Computed values

According to DFT-HSE06, Ta2WNb3 (space group Amm2) has a calculated E_gap of 0.00 eV.

At the GW (G₀W₀@r²SCAN) level, BaBr₃ (space group No. 2) shows a calculated E_gap of 4.13 eV.

At the SCAN+rVV10 level, Ga₂Pd₂ScBa (space group No. 164) shows a calculated E_gap of 0.00 eV.

At the DFT-HSE06 level, BiFeTiNaO₆ (space group No. 146) shows a calculated E_gap of 0.00 eV.

According to DFT-r2SCAN, Ti2CuAl3 (space group P3m1) has a calculated E_gap of 0.00 eV.

According to DFT-HSE06, ZnLiRbO₂ (space group No. 119) has a calculated E_gap of 3.91 eV.

At the DFT-HSE06 level, Au₂BaO₂ (space group No. 141) shows a calculated E_gap of 2.67 eV.

According to DFT (LDA), ZnMo₃ (space group No. 223) has a calculated E_gap of 0.00 eV.

At the vdW-DF3-opt2 level, SnCuMg₂ (space group No. 123) (on the lattice of Mg2AuSn) shows a calculated E_gap of 0.00 eV.

According to HISS, Be₂PN₃ (space group No. 36) (at 2.5 GPa) has a calculated E_gap of 7.11 eV.

At the DFT-HSE06 level, Li₄RbCsCl₆ (space group No. 12) shows a calculated E_gap of 6.59 eV.

At the WC level, LiRbO₂ (space group No. 194) shows a calculated E_gap of 1.27 eV.

At the HISS level, WRu3 (space group P63/mmc) shows a calculated E_gap of 0.00 eV.

According to DFT-HSE06, BaPb3Te4 (space group Cmmm) has a calculated E_gap of 1.54 eV.

At the DFT-PBEsol level, Li2O (space group Fm-3m) (-1% uniaxial strain along [001]) shows a calculated E_gap of 4.83 eV. Measurements on unstrained Li2O (Fm-3m) find a band gap of 8.0 eV.

At the DFT-HSE06 level, HfBa₂O₄ (space group No. 139) shows a calculated E_gap of 4.88 eV.

At the DSH level, KRb₂CsS₂ (space group No. 115) shows a calculated E_gap of 4.36 eV.

According to AM05, InAuPdTi (space group No. 216) has a calculated E_gap of 0.00 eV.

According to DFT-HSE06, AlIn₂N₃ (space group No. 119) (+0.75% biaxial strain in the (001) plane) has a calculated E_gap of 1.54 eV.

At the HSEsol level, AlMgBa (space group No. 139) (+2% uniaxial strain along [110], other dimensions held) shows a calculated E_gap of 0.00 eV.

According to LAK, Rb2TlI3 (space group Immm) (+1.5% biaxial strain in the (001) plane) has a calculated E_gap of 3.78 eV.

At the PBEsol+D3(BJ) level, Bi₃AgSe₆ (space group No. 2) (remark: doubtful: it relaxed to a cell whose proportions differ from the given one's by over 8%) shows a calculated E_gap of 0.00 eV.

At the HSE12s level, ZrAuAg2 (space group I-4m2) shows a calculated E_gap of 0.00 eV.

According to DFT-HSE06, GaLa₂Ge (space group No. 225) has a calculated E_gap of 0.00 eV.

At the DFT-r2SCAN level, PrIrPt (space group Imma) (-1% uniaxial strain along [100]) (remark: doubtful: the cell isn't fully relaxed) shows a calculated E_gap of 0.00 eV.

According to AM05, RbCdSbBr3Cl3 (space group P1) (+1.6% uniaxial strain along [100]) has a calculated E_gap of 3.16 eV.

According to QSGW, rhombohedral NbKO₃ (space group No. 160) has a calculated E_gap of 4.78 eV.

At the DFT (LDA) level, Ni₅Mo (space group No. 2) shows a calculated E_gap of 0.00 eV.

According to DFT-HSE06, InGa3P2As2 (space group P3m1) (at 4 GPa) has a calculated E_gap of 1.53 eV.

According to HSE06+D3, GaAlSeS (space group No. 6) has a calculated E_gap of 2.25 eV.

According to DFT-r2SCAN, MoNbCN (space group No. 160) (at 2.5 GPa) has a calculated E_gap of 0.00 eV.

At the DFT-PBEsol level, AuK₅Br₄ (space group No. 12) shows a calculated E_gap of 3.41 eV.